Computed values

1. skippenite (Bi2TeSe2): r2SCAN+D4 volume per atom 31.2 Å³ per atom [experiment: volume = 29.43 Å³/atom (diffraction)]
2. Y2O2Te (Amm2): r²SCAN volume per atom 20.4 Å³ per atom
3. Hf11WN16 (hafnium tungsten nitride) (#3), no spin: r2SCANh volume per atom 10.8 Å³ per atom
4. NaO2 (sodium superoxide) (#58): r²SCAN volume per atom 13.2 Å³ per atom [experiment: volume = 13.53 Å³/atom (diffraction)]
5. HgRhO2 (mercury rhodium oxide) (#166): GGA-PBEsol volume per atom 14.2 Å³ per atom
6. Pb15PtS32 (lead platinum sulfide) (#5), no spin: HSE volume per atom 24.1 Å³ per atom
7. K2Sr14Ge3Te9 (#146): r2SCAN+rVV10 volume per atom 34.4 Å³ per atom
8. KVO3 (potassium metavanadate) (#99): r2SCAN+rVV10 volume per atom 12.9 Å³ per atom [experiment: KVO3 (Pbcm): volume = 15.87 Å³/atom (diffraction)]
9. Ca5La6Ga18O6SeS36 (#1): HSE volume per atom 22.2 Å³ per atom
10. Pt7Al (Fm-3m): r²SCAN volume per atom 15.1 Å³ per atom
11. NbO (niobium monoxide) (#221): r²SCAN volume per atom 12.5 Å³ per atom [experiment: volume = 12.44 Å³/atom (diffraction)]
12. BiScSnO6 (bismuth scandium tin oxide) (#13): r2SCAN+rVV10 volume per atom 12.3 Å³ per atom
13. Sr3Ni4Ir2As6 (strontium nickel iridium arsenide) (#71): r²SCAN volume per atom 19.1 Å³ per atom
14. intermetallic V5Ni2Ru (#25): r²SCAN volume per atom 12.6 Å³ per atom
15. W7ReSi4 (P4/mmm): r²SCAN volume per atom 14.6 Å³ per atom
16. BeB4 (beryllium tetraboride) (#62): r²SCAN volume per atom 8.3 Å³ per atom
17. CsPr3Ru6Ir2Si6As2 (#115): r²SCAN volume per atom 19.3 Å³ per atom
18. La3Th2Ti2N8 (lanthanum thorium titanium nitride) (#139): r²SCAN volume per atom 15.5 Å³ per atom
19. GdO(OH) (gadolinium oxyhydroxide) (#11): r²SCAN volume per atom 11.6 Å³ per atom
20. CsAg2AsSe3S (Ama2): r²SCAN volume per atom 32.5 Å³ per atom
21. Sn12Ge11TeO48 (P2/m): B3LYP volume per atom 11.1 Å³ per atom
22. intermetallic Ni2CuAl5 (#166): r²SCAN volume per atom 14.4 Å³ per atom
23. Sr3Si2O7 (P21/c): r²SCAN volume per atom 15.3 Å³ per atom
24. BaTiO3 (BTO) (#194): r²SCAN volume per atom 13.6 Å³ per atom [experiment: BaTiO3 (R3m): volume = 12.83 Å³/atom (diffraction)]
25. Cd16Ga15SbO16N16 (#1): HSE volume per atom 13.6 Å³ per atom
26. Hf2WC3 (hafnium tungsten carbide) (#194): r²SCAN volume per atom 11.6 Å³ per atom
27. Hf2NbWC4 (hafnium niobium tungsten carbide) (#166): r²SCAN volume per atom 11.5 Å³ per atom
28. intermetallic V3WRe5Al (#139): r²SCAN volume per atom 14.2 Å³ per atom
29. Ge7Si8TeS32 (#3): r2SCANh volume per atom 23.6 Å³ per atom
30. Mg4Al6O12Se (I-43m): r²SCAN volume per atom 13.8 Å³ per atom
31. ZnP2 (zinc diphosphide) (#14): r²SCAN volume per atom 19.5 Å³ per atom [experiment: ZnP2 (P41212): volume = 19.99 Å³/atom (diffraction)]
32. CHP (#160): r2SCAN+rVV10 volume per atom 11.2 Å³ per atom